DFT results

Mn5FeSn2 (space group Amm2) / LDA (remark: doubtful: it includes the strain energy of another functional's geometry) / enthalpy of formation 0.23 eV per atom
potassium metal (space group Im3̄m, cubic), at 1 GPa / GGA-PBE / average DOS within approximately ±0.2 eV of the Fermi level 0.698 states/eV per atom / average electron speed at the Fermi level 8.360 10⁵ m/s / direction-averaged ωp 4.459 eV / orientation-averaged ρλ product 19.77 10⁻¹⁶ Ω m²; vs experiment: K (Im-3m) at ambient pressure: plasma energy 3.84 eV (300 K, extrapolated from infrared, Drude fit from infrared)
Cd₂CuGeO₄ (space group Cm, monoclinic) / GGA-PBEsol / atomic volume 13.9 A^3/atom
Ba₃TaTi₂O₉ (space group Cmmm, orthorhombic) / SevenNet-l3i5 (machine-learned potential) / atomic volume 13.6 A^3/atom
lanthanum lutetium oxide (space group P3m1, trigonal) / GGA-PBE / ε(0) 23.6; vs experiment: LaLuO3 (perovskite, Pnma): static permittivity 22 (single crystal)
ordered Mg₀.₇₅Zn₀.₂₅O (space group R3̄m, rhombohedral) / GGA-PBEsol / cell parameter a 2.992 Å / unit-cell parameter c 29.22 Å / crystal density 4.449 g/cm3 / mean NN distance 2.106 Å / minimum first-shell coordination distance d_min of Mg 2.095 Å / longest Mg–neighbour distance in the first coordination sphere 2.111 Å
Pb₂Si (space group Imm2, orthorhombic), +0.75% uniaxial strain along [100] / GGA-PBE / computed bandgap 0.00 eV
LiSiH₃O₃ (space group Pna2₁, orthorhombic) / r²SCAN+D3(BJ) / hole eff. mass (directional harmonic avg.) 3.003 mₑ
Na₃CuBr₄ (space group P4̄3m, cubic) / MACE-MPA-0 (machine-learned potential) / Voigt–Reuss–Hill shear modulus 2.14 GPa / Young's modulus E in the Hill approximation 6.17 GPa / second-order elastic constant C11 18.69 GPa / second-order elastic constant C12 16.51 GPa / second-order elastic constant C44 3.35 GPa
magnesium selenate (space group Cmcm, orthorhombic) / GGA-PBEsol / atomic volume 12.2 A^3/atom
NiBr2 (space group P-3m1), started as octahedral (1T) / rev-vdW-DF2 / atomic volume 23.1 A^3/atom; vs experiment: NiBr2 (R-3m): volume 24.21 Å³/atom (diffraction)
Li₂ClF (space group P4/mmm, tetragonal) / AM05 / computed minimum direct band gap 6.583 eV
wurtzite SiGe (space group P63mc) / revPBE / hole eff. mass (directional harmonic avg.) 0.172 mₑ
δ-niobium mononitride / WC / second-order elastic constant C44 78.23 GPa / Poisson's ratio νH in the Hill approximation 0.322 / polycrystalline longitudinal sound velocity 7.754 km s⁻¹ / vt (polycrystal) 3.974 km s⁻¹ / elastic Debye temperature θD 602.8 K; vs experiment: C44 117 GPa (295 K, neutron scattering), Poisson's ratio 0.26 (sound velocity), Debye temperature 363 K (calorimetric, heat capacity); NbN (hexagonal epsilon-NbN, P63/mmc): longitudinal speed of sound 8.77 km/s (ceramic, 300 K, ultrasonic interferometry), transverse speed of sound 4.91 km/s (ceramic, 300 K, ultrasonic interferometry)
tetragonal perovskite SRO (space group I4/mcm, tetragonal) / GGA-PBEsol / average DOS within approximately ±0.2 eV of the Fermi level 0.519 states/eV per atom / spin polarization near the Fermi level -23.43 % / maximum local spin moment 1.217 μ_B; vs experiment: SrRuO3 (perovskite, Pnma): ordered moment 1.4 μB (for Ru, neutron diffraction)
PbSe (space group Cmcm) / SCAN (remark: doubtful: it includes the strain energy of another functional's geometry) / enthalpy of formation -0.53 eV per atom; vs experiment: PbSe (Fm-3m): formation enthalpy -102.9 kJ/mol (298 K)
PbTi₂GeO₆ (space group P4mm, tetragonal) / rev-vdW-DF2 / enthalpy of formation -2.45 eV per atom
Ca₂InVO₅ (space group Ima2, orthorhombic) / PBE+U / enthalpy of formation -2.72 eV per atom
Sn₂ZnO₃ (space group P4mm, tetragonal) / HSE06@PBE / computed bandgap 1.75 eV
2H-silicon carbide (space group P6₃mc, hexagonal), +1% biaxial strain in the (0001) plane / GW (G₀W₀@LDA) / computed minimum direct band gap 4.815 eV; vs experiment: unstrained SiC (3C, F-43m): smallest direct gap 6.0 eV (298 K)
palladium diselenide (space group P6₃/mmc, hexagonal), at 3 GPa / rSCAN / computed bandgap 0.00 eV; vs experiment: PdSe2 (layered pentagonal, Pbca) at ambient pressure: band gap 0.5 eV (optical transmission and reflection)
SrSnTi₂O₆ (space group P4/mmm, tetragonal) / GGA-PBEsol / atomic volume 11.8 A^3/atom
body-centered tetragonal tin (space group I4/mmm, tetragonal), -3.6% uniaxial strain along [100] / GFN1-xTB (tight binding) / atomic volume 20.3 A^3/atom; vs experiment: unstrained Sn (I4/mmm): volume 29.51 Å³/atom (diffraction)
SiWO4 (space group Cmmm) / GGA-PBE / enthalpy of formation -2.13 eV per atom
Hg₂ZnTe₃ (space group C2, monoclinic), -2% biaxial strain in the (100) plane / GGA-PBEsol / E(ε) − E(0) 4.227 meV atom⁻¹ / half-trace of the in-plane stress tensor (compression negative) -1.251 GPa
CaPbTi2O6 (space group P4/mmm) / r²SCAN / computed bandgap 2.29 eV
cadmium ferrite (space group I4₁/amd, tetragonal), +4.5% shear strain between [110] and [001] / HSE / computed bandgap 2.92 eV; vs experiment: unstrained CdFe2O4 (Fd-3m): band gap 2.3 eV
chromium monophosphide (space group P6₃/mmc, hexagonal), on the lattice of CrAs / GGA-PBE / average DOS within approximately ±0.2 eV of the Fermi level 0.615 states/eV per atom / average electron speed at the Fermi level 4.111 10⁵ m/s / spin polarization near the Fermi level 33.27 % / maximum local spin moment 2.475 μ_B
CsK₂ (space group P6₃/mmc, hexagonal), -3% biaxial strain in the (0001) plane / LDA / cell parameter a 8.214 Å / unit-cell parameter c 14.56 Å / crystal density 1.648 g/cm3 / mean NN distance 4.366 Å / minimum first-shell coordination distance d_min of Cs 4.830 Å / longest Cs–neighbour distance in the first coordination sphere 5.453 Å
C₇Si (space group P3m1, trigonal) / PET-OMAD-S (machine-learned potential) / atomic volume 6.7 A^3/atom
Hf₂ZrGeO₈ (space group P4̄m2, tetragonal), at 1.5 GPa / LDA / computed bandgap 0.89 eV
GePbCSn (space group P3m1, trigonal) / PET-OMAD-S (machine-learned potential) / lowest Γ-point phonon frequency excluding acoustic modes (imaginary reported as negative) 36.24 cm-1